Calculated properties

We ran DFT-PBEsol on CoNiSi₂Ge₂ [R3̄m, rhombohedral] ((2,2) superlattice) and found that its enthalpy of formation is -0.37 eV/atom.
We ran DFT-r2SCAN on SnGeSTe [Pmc2₁, orthorhombic] (remark: doubtful: it includes the strain energy of another functional's geometry) and found that its enthalpy of formation is -0.17 eV/atom.
We ran optB86b-vdW on GaAlO3 [Cm] (remark: doubtful: it includes the strain energy of another functional's geometry) and found that its enthalpy of formation is -2.65 eV/atom.
We ran DFT-PBEsol on VTaC₂ [R3̄m, rhombohedral] (remark: doubtful: it includes the strain energy of another functional's geometry) and found that its enthalpy of formation is -0.62 eV/atom.
When MnNi3Al2Zn2 [P4mm] (2 + 2 superlattice) is calculated with DFT-PBEsol, the enthalpy of formation is -0.37 eV/atom.
We ran LAK on TiPtSiGe [Pm, monoclinic] ((1,1) superlattice) and found that its enthalpy of formation is -0.48 eV/atom.
When Sn₂CSi [P4̄m2, tetragonal] is calculated with r2SCAN+D3(BJ) (remark: doubtful: it includes the strain energy of another functional's geometry), the enthalpy of formation is 0.65 eV/atom.
When Zr₂CN [C2/m, monoclinic] is calculated with DFT-r2SCAN, the enthalpy of formation is -1.56 eV/atom.
We ran DFT-PBE on PtRuNi₂Si₂Ge₂ [Pm, monoclinic] ((1,1) superlattice) and found that its enthalpy of formation is -0.43 eV/atom.
When BaAgBi [P63/mmc] is calculated with PBE+rVV10L, the enthalpy of formation is -0.67 eV/atom.
When NaLiAs₂Se₄ [Cm, monoclinic] ((1,1) superlattice) is calculated with DFT-PBEsol, the enthalpy of formation is -0.52 eV/atom.
We ran DFT-r2SCAN on Cu3Se2 [P4mm] (remark: doubtful: it includes the strain energy of another functional's geometry) and found that its enthalpy of formation is -0.13 eV/atom. Measurements on Cu3Se2 (P-421m) find a formation enthalpy of -98.9 kJ/mol (powder, 298.15 K, calorimetry).
We ran TPSS on Mg₃Zn₃S₂Se₄ [Pmn2₁, orthorhombic] ((2,2) superlattice) (remark: doubtful: it includes the strain energy of another functional's geometry) and found that its enthalpy of formation is -1.03 eV/atom.
When Ni₂AgSn [Fm3̄m, cubic] is calculated with SevenNet-l3i5 (machine-learned potential), the enthalpy of formation is -0.06 eV/atom.
When HfTiN [Pmn2₁, orthorhombic] is calculated with vdW-DF-cx, the enthalpy of formation is -1.55 eV/atom.
When YTaGe2 [Pmc21] is calculated with MACE-MPA-0 (machine-learned potential), the enthalpy of formation is -0.41 eV/atom.